DFT results

With r²SCAN, we obtain for γ′-AlNi3 (space group Pm-3m) an average DOS within approximately ±0.2 eV of the Fermi level of 0.578 states/eV per atom, an average Fermi velocity of 3.167 10⁵ m/s, a near-EF spin polarization of -62.70 % and a largest on-site spin moment of 0.332 μ_B. In the lab, AlNi3 (Pm-3m) shows an ordered moment of 0.075 μB (cubic Cu3Au type (L1_2), for Ni, magnetisation). Calculations on YP2 (space group P6/mmm) with GGA-PBEsol yield an average DOS within approximately ±0.2 eV of the Fermi level of 0.395 states/eV per atom and an average Fermi velocity of 9.482 10⁵ m/s. With GGA-PBEsol, we obtain for monoclinic ordered TiSi0.5Ge0.5 (space group P2/m) ((001)-plane biaxial strain: +3%, cell clamped out of plane) an average DOS within approximately ±0.2 eV of the Fermi level of 0.584 states/eV per atom, a strain-induced change in total energy of 25.92 meV/atom and a half-trace of the in-plane stress tensor (compression negative) of 8.711 GPa. Calculations on α-NiS (space group P6_3/mmc) (+2% uniaxial strain parallel to [1-100]) with LDA yield an average DOS within approximately ±0.2 eV of the Fermi level of 0.601 states/eV per atom, a strain-induced change in total energy of 1.456 meV/atom and a σ (uniaxial, tension positive) of 1.897 GPa. Calculations on monoclinic Fe1 Ni2 Pt1 (space group P2/m) with GGA-PBE yield an average DOS within approximately ±0.2 eV of the Fermi level of 1.090 states/eV per atom, an average Fermi velocity of 2.746 10⁵ m/s, a near-EF spin polarization of -67.07 % and a largest on-site spin moment of 2.877 μ_B. Calculations on monoclinic Br1 Fe1 P1 Zn1 (space group Pm) (under biaxial strain of +1.6% in the (100) plane) with GGA-PBEsol yield an average DOS within approximately ±0.2 eV of the Fermi level of 0.721 states/eV per atom and a largest on-site spin moment of 2.814 μ_B. With LDA, we obtain for tetragonal Co2 Cu1 (space group I4/mmm) an average DOS within approximately ±0.2 eV of the Fermi level of 1.004 states/eV per atom, an average Fermi velocity of 3.270 10⁵ m/s, a near-EF spin polarization of -68.35 % and a largest on-site spin moment of 1.600 μ_B. Calculations on trigonal ordered Si0.5Sn0.5 (space group P3m1) (under biaxial strain of +1% in the (11-20) plane) with GGA-PBE yield an average DOS within approximately ±0.2 eV of the Fermi level of 0.160 states/eV per atom, a strain-induced change in total energy of 1.776 meV/atom and a half-trace of the in-plane stress tensor (compression negative) of 1.009 GPa. Calculations on dhcp Au with r²SCAN yield an average DOS within approximately ±0.2 eV of the Fermi level of 0.276 states/eV per atom. Calculations on trigonal Pb1 Si5 (space group P3m1) (+1.2% uniaxial strain parallel to [0001]) with GGA-PBE yield an average DOS within approximately ±0.2 eV of the Fermi level of 0.162 states/eV per atom. With GFN1-xTB (tight binding), we obtain for R8 Ge (space group R-3) ((0001)-plane biaxial strain: +3%, cell clamped out of plane) an average DOS within approximately ±0.2 eV of the Fermi level of 0.098 states/eV per atom, a strain-induced change in total energy of 17.34 meV/atom and a half-trace of the in-plane stress tensor (compression negative) of 3.658 GPa. Calculations on Mn2NiPdSb2 (space group R3m) with GGA-PBEsol yield an average DOS within approximately ±0.2 eV of the Fermi level of 0.266 states/eV per atom, a near-EF spin polarization of 79.07 % and a largest on-site spin moment of 3.672 μ_B. With WC, we obtain for monoclinic Au2 Co1 Cu1 (space group C2/m) an average DOS within approximately ±0.2 eV of the Fermi level of 0.992 states/eV per atom, an average Fermi velocity of 2.672 10⁵ m/s, a near-EF spin polarization of -71.60 % and a largest on-site spin moment of 1.744 μ_B. Calculations on tetragonal Nb1 O6 Pb2 Ti1 (space group P4/mmm) (under 20 GPa) with GGA-PBE yield an average DOS within approximately ±0.2 eV of the Fermi level of 0.234 states/eV per atom. With GGA-PBE, we obtain for orthorhombic Fe2 Mn1 Pt1 (space group Pmm2) (+3% uniaxial strain parallel to [010]) an average DOS within approximately ±0.2 eV of the Fermi level of 0.736 states/eV per atom, a near-EF spin polarization of -27.04 %, a largest on-site spin moment of 3.434 μ_B, a strain-induced change in total energy of 2.418 meV/atom and a σ (uniaxial, tension positive) of 1.340 GPa. Calculations on orthorhombic Mg1 W1 (space group Cmmm) (under biaxial strain of +1.5% in the (001) plane) with LDA yield an average DOS within approximately ±0.2 eV of the Fermi level of 0.545 states/eV per atom, an average Fermi velocity of 4.966 10⁵ m/s, a strain-induced change in total energy of 8.926 meV/atom and a half-trace of the in-plane stress tensor (compression negative) of 5.836 GPa. Calculations on tetragonal C1 Mn2 Re1 Sn1 (space group P4/mmm) with GGA-PBEsol yield an average DOS within approximately ±0.2 eV of the Fermi level of 0.569 states/eV per atom, a near-EF spin polarization of -25.26 % and a largest on-site spin moment of 1.335 μ_B. Calculations on fluorite-type NiSi2 (-4.5% uniaxial strain parallel to [001]) with GGA-PBE yield an average DOS within approximately ±0.2 eV of the Fermi level of 0.293 states/eV per atom, an average Fermi velocity of 6.744 10⁵ m/s, a strain-induced change in total energy of 6.390 meV/atom and a σ (uniaxial, tension positive) of -3.918 GPa. Calculations on tetragonal Cd1 Cu1 O4 Pb2 (space group P4mm) (under 1 GPa) with LAK (remark: doubtful) yield an average DOS within approximately ±0.2 eV of the Fermi level of 0.172 states/eV per atom. Calculations on monoclinic ordered CdS0.25Te0.75 (space group Pm) with GGA-PBEsol (remark: doubtful) yield an average DOS within approximately ±0.2 eV of the Fermi level of 0.024 states/eV per atom. Calculations on NbBPb2 (space group R3m) with GGA-PBE yield an average DOS within approximately ±0.2 eV of the Fermi level of 0.514 states/eV per atom and an average Fermi velocity of 4.759 10⁵ m/s. With r²SCAN, we obtain for monoclinic ordered Ga0.5Al0.5Sb (space group C2/m) (under biaxial strain of +1% in the (001) plane) (remark: doubtful: the k-mesh, or the interpolation on it, may be too coarse) an average DOS within approximately ±0.2 eV of the Fermi level of 0.334 states/eV per atom and an average Fermi velocity of 10.00 10⁵ m/s. With GGA-PBEsol, we obtain for cubic Ag1 Au1 Cu1 Sn1 (space group F-43m) an average DOS within approximately ±0.2 eV of the Fermi level of 0.223 states/eV per atom and an average Fermi velocity of 11.14 10⁵ m/s. With LDA, we obtain for orthorhombic Al1 Ni1 (space group Pnma) an average DOS within approximately ±0.2 eV of the Fermi level of 0.355 states/eV per atom.